DFT results

In experiments on Zn0.75Mg0.25S (alloy, P63mc), the band gap is 3.95 eV (film, 300 K, optical transmission). At the DFT (r2SCAN) level, MgZn3S4 [Pmm2] (+3% biaxial strain in the (001) plane, other dimensions held) shows a computed band gap of 2.5 eV.
At the hybrid DFT (HSE06) level, GaAlPBi [Pmm2] shows a computed band gap of 0.4 eV.
At the DFT (r2SCAN) level, GaAlMn6C2 [P4/mmm] shows a computed band gap of 0.0 eV.
According to DFT (r2SCAN), ordered Sn0.5Si0.5O2 [Cc] (+1.2% uniaxial strain along [010]) has a computed band gap of 3.7 eV.